First-principles data

[EAM (force field)] Pt(111) [Fm-3m, cubic], slab thickness = 11.5 Å: surface energy σ = 1.44 J m-2 [measured: Pt (Fm-3m): mean surface energy = 2.28 J/m² (polycrystal)]
[HSE06 hybrid DFT] Pb2SnTiO6(100) [I4/m, tetragonal], slab thickness = 11.4 Å: E_vac − E_CBM = 3.56 eV
[r2SCAN meta-GGA] Ru2GeSi [P21], (100) surface, 4.8 Å film (remark: doubtful: it includes the strain energy of another functional's geometry): surface energy σ = 1.79 J m-2
[LAK] CsSrBrCl2 [P4mm, tetragonal] (remark: doubtful: the cell and its end members may not have kept one structure): excess enthalpy over a mechanical mixture of Cm CsSrCl3 and Cm CsSrBr3 = -2.228 meV per atom
[GGA-PBEsol] Sn2GeN4 [P21/m, monoclinic]: bulk modulus B = 136 GPa
[HSE06@PBE] Li2GeO3 [Cmc21, orthorhombic]: calculated minimum direct band gap = 5.593 eV [measured: optical gap = 6.0 eV]
[GGA-PBEsol] tetragonal PbTiO3 [P4mm], neutral Ti vacancy, 30-atom cell: average outward movement of the atoms coordinating the defect site = 0.194 angstrom, largest atomic shift in the host crystal = 1.060 angstrom
[revPBE] Ag [Im-3m]: density of states within about 0.4 eV of the Fermi energy = 0.285 states/eV per atom
[GGA-PBE] ordered Mg0.25Zn0.75O [Pm-3m, cubic]: enthalpy of formation = -1.65 eV/atom
[GGA-PBE] fluorite-type NiSi2(110), slab thickness = 7.6 Å: density of states within about 0.2 eV of the Fermi energy = 0.265 states/eV per atom
[PBE+rVV10L] Ti3Nb3Al2C4 [P-3m1, trigonal], scandium at the niobium position (ScNb) (3-fold site), 16.7% Sc doping: density of states within about 0.4 eV of the Fermi energy = 0.322 states/eV per atom
[DFT-LDA] AuCu3-type YSn3(111), slab thickness = 5.4 Å: WF = 4.35 eV
[GGA-PBEsol] Ba2AlAs(010) [Amm2, orthorhombic], slab thickness = 12.7 Å: WF = 2.86 eV
[LAK] B1 ScN(001), slab thickness = 11.3 Å (remark: doubtful: it includes the strain energy of another functional's geometry): surface energy σ = 1.30 J m-2
[r2SCAN meta-GGA] Na3OCl [Pm-3m]: unit-cell parameter a = 4.466 angstrom [measured: a = 4.492 Å (295 K, powder X-ray diffraction)]
[GGA-PBEsol] HfCoNiSi2(100) [I-4m2, tetragonal], slab thickness = 7.5 Å (remark: doubtful: it includes the strain energy of another functional's geometry): surface energy σ = 2.60 J m-2